{"formula": "SnZnHgCuLi3SiS8", "sg": "P2, No. 3", "xc": "DFT (r2SCAN)", "volume [Å³/atom]": 21}
{"formula": "K2CaS2O8", "sg": "R-3m, No. 166", "xc": "hybrid DFT (HSE06)", "calculated bandgap energy [eV]": 7.9}
{"formula": "PtNi", "sg": "R-3m, No. 166", "xc": "DFT (r2SCAN)", "max. atomic moment [Bohr magnetons]": 0.96, "magnetization [T]": 0.48, "absolute DOS spin polarization at EF [%]": 66, "energy change from FM to the most stable non-FM ordering [meV per magnetic atom]": 7, "measured": "Ni0.5Pt0.5 (alloy, Fm-3m): ordered moment 0.28 μB (for Ni, magnetic diffuse neutron scattering); PtNi (disordered, Fm-3m): saturation moment per atom 0.25 μB (disordered, vibrating sample magnetometer)"}
{"formula": "FeHf3Si3", "sg": "Cmcm, No. 63", "xc": "DFT (r2SCAN)", "total magnetic moment per atom [μ_B/atom]": 0.0}
{"formula": "BiCl3", "sg": "P63/mmc, No. 194", "xc": "r2SCAN+D4", "total magnetic moment per atom [μ_B/atom]": 0.0}
{"formula": "InLaAs2", "sg": "P3m1, No. 156", "xc": "HSE06 with spin-orbit coupling", "calculated bandgap energy [eV]": 0.7}
{"formula": "(0001)-oriented W2Zr7Ge2C8 surface", "sg": "P63/mmc, No. 194", "xc": "DFT (r2SCAN)", "surface formation energy [J/m^2]": 1.3}
{"formula": "MgSiP2", "sg": "Pna21, No. 33", "xc": "derived from a search for surface states (r2SCAN)", "remark": "may differ on a face or cut of like energy", "surface band gap as a percentage of the bulk gap at the semi-local level [%]": 85}
{"formula": "chalcopyrite ZnGeAs2", "xc": "DFT (r2SCAN)", "density [g/cc]": 5.30, "E_hull (compound itself excluded from the hull) [meV per atom]": -61, "atomization energy per atom [eV/atom]": 3.00, "measured": "density 5.325 g/cm³ (chalcopyrite, 298 K, X-ray)"}
{"formula": "(10-14)-oriented CuLaSb surface", "sg": "P63/mmc, No. 194", "xc": "DFT (r2SCAN)", "work function φ [eV]": 3.2}
{"formula": "(111)-oriented AuPt4La surface", "sg": "F-43m, No. 216", "xc": "DFT (r2SCAN)", "surface formation energy [J/m^2]": 1.3}
{"formula": "Al2MgGeN4", "sg": "P21, No. 4", "xc": "DFT (r2SCAN)", "total magnetic moment per atom [μ_B/atom]": 0.0}
{"formula": "InZn2LiTe4", "sg": "Pmn21, No. 31", "xc": "hybrid DFT (HSE06)", "total magnetic moment per atom [μ_B/atom]": 0.0}
{"formula": "V2Co3O8", "sg": "R-3m, No. 166", "xc": "r2SCAN+U", "B0 [GPa]": 139, "measured": "V2Co3O8 (Cmce): bulk modulus 122 GPa (powder, high-pressure X-ray diffraction to 9.3 GPa)"}
{"formula": "Cr2VMo2O12", "sg": "Pbcn", "case": "(110) surface", "xc": "DFT (r2SCAN)", "work function φ [eV]": 7.3}
{"formula": "Zr2CsI5", "sg": "P-1, No. 2", "xc": "r2SCAN+rVV10", "average surface energy γ_avg of the Wulff particle [J/m^2]": 0.20, "largest {hkl} Wulff area fraction [%]": 53, "Wulff shape flatness": 2.6, "elongation of the Wulff shape": 1.5, "Wulff crystal sphericity": 0.74, "nanoparticle formation energy (size 5 nm) [eV/atom]": -1.117}